DFT results

Hf2VS2Se3Te (space group Cm) | HSE06+D3(BJ) | total magnetic moment per atom 0.16 μ_B/atom
Na2LiInBr6 (space group R3) | r²SCAN | static dielectric constant 6.9
lithium azide (space group C2/m, No. 12) | DD-PBE0 | computed energy gap 6.45 eV
indium aluminum phosphide In$_{3}$AlP$_{4}$ (space group Amm2, No. 38) | HSE | computed energy gap 1.90 eV [observed: In3AlP4 (alloy, P63mc): band gap 2.05 eV (nanostructure, 300 K, cathodoluminescence)]
silicon disulfide (space group Pna2$_{1}$, No. 33), -0.75% (001) biaxial strain | r²SCAN | atomic volume 21.9 A^3/atom [observed: unstrained SiS2 (I-42d): volume 21.34 Å³/atom (diffraction)]
Ca$_{4}$Rh$_{2}$NiPdZn$_{2}$ (space group Cm, No. 8) | SevenNet-0 (machine-learned potential) | Hill shear modulus 20.26 GPa | E$_{Hill}$ 55.29 GPa | frequency of the highest optical mode at Γ in the computed cell 205.0 cm^-1 | enthalpy of mixing ΔH$_{mix}$ from the Imm2 end members Ca$_{2}$RhPdZn and Ca$_{2}$RhNiZn 1.150 meV/atom | ν (Hill average) 0.365 | longitudinal sound velocity v$_{l}$ (polycrystalline) 4.238 km/s
TiAs$_{2}$S$_{6}$ (space group R3, No. 146), -1.5% (0001) biaxial strain | r2SCANh+SOC | computed smallest direct gap 2.146 eV
cesium potassium lithium telluride CsKLi$_{2}$Te$_{2}$ (space group P4mm, No. 99) | GGA-PBEsol | atomic volume 32.1 A^3/atom
tin silicide SnSi$_{9}$ (space group I$\bar{4}$, No. 82) | WC | atomic volume 21.5 A^3/atom
Ca$_{3}$AlAsO$_{3}$ (space group P6$_{3}$/mmc, No. 194) | r2SCAN+D4 (remark: without LO-TO splitting) | top zone-centre optical mode 992 cm^-1
silver aluminum sulfide (space group P$\bar{4}$m2, No. 115) | GGA-PBEsol | atomic volume 20.7 A^3/atom [observed: AgAlS2 (P3m1): volume 18.14 Å³/atom (diffraction)]
TiCoGe$_{2}$Si$_{2}$ (space group R3m, No. 160) | r²SCAN | electronic density of states near the Fermi level (within about 0.2 eV) 0.319 states/eV per atom | directionally averaged bare plasma frequency 3.769 eV | basal-plane Drude plasma energy ħω_p 3.667 eV | Drude plasma energy ħω_p along the c axis 3.966 eV | ρ × λ (directional average) 18.44 10⁻¹⁶ Ω m² | ab-plane ρ × λ 19.14 10⁻¹⁶ Ω m²